## orthorhombic CoNbO₄ in Cmmm, at 5 GPa
PBEsol results
a: 6.287 Å
unit-cell parameter b: 6.355 Å
unit cell dimension c: 2.958 Å
mass per unit volume: 6.067 g/cc
mean NN distance: 1.891 Å
d_min(Co–first shell): 1.867 Å

## rhombohedral Al₃GaAs₄ in R3m
PBEsol results
average volume per atom: 23 A^3/atom

## Hf2ZrGe3N8 in P1
PBE results
remark: doubtful
mh* (harmonic average over directions): 2.556 mₑ

## K in R-3m
PBE+D3(BJ) results
remark: doubtful: it includes the strain energy of another functional's geometry
E − E_bcc: -1.27 meV atom⁻¹

## GeSi4 in R-3m
rSCAN results
calculated band gap: 0.8 eV
observed: Si0.8Ge0.2 (alloy, amorphous): optical gap 1.62 eV (film, hydrogenated (a-Si1-xGex:H), glow discharge)

## hexagonal W₂S₃Se in P6̄m2, ordering with P6̄m2 symmetry, 20% of pairs unlike
r²SCAN results
calculated band gap: 0.6 eV

## rhombohedral Zr₃GeO₈ in R3̄m
PBEsol results
average volume per atom: 10 A^3/atom
observed: Zr3GeO8 (I-42m): volume 10.91 Å³/atom (diffraction)

## monoclinic Hf₄AuAgAl₆ in C2/m
MACE-MPA-0 (machine-learned potential) results
lowest zone-center optical phonon frequency (negative if imaginary): 63.29 cm^-1

## rutile tin dioxide in P4₂/mnm, (110) biaxial strain, ε = +2.4%
PBEsol results
remark: without LO-TO splitting
highest Γ-point phonon frequency: 700 cm^-1
observed: unstrained SnO2 (rutile, P42/mnm): highest zone-centre phonon 779.5 cm⁻¹ (powder, 80 K, Raman spectroscopy)

## monoclinic Pb₂SnO₃ in P2₁/m, -1.2% strain applied along the [100] axis
rev-vdW-DF2 results
a: 4.935 Å
unit-cell parameter b: 3.969 Å
unit cell dimension c: 11.93 Å
mass per unit volume: 8.260 g/cc
mean NN distance: 2.265 Å
d_min(Pb–first shell): 2.331 Å

## monoclinic GeSi₅C₅Sn in Cm
PET-MAD-S 1.6 (machine-learned potential) results
lowest zone-center optical phonon frequency (negative if imaginary): 98.15 cm^-1

## Cu2ZnSnS4 in I-4
PET-OMat-S (machine-learned potential) results
average volume per atom: 20 A^3/atom
observed: volume 20.02 Å³/atom (293 K, diffraction)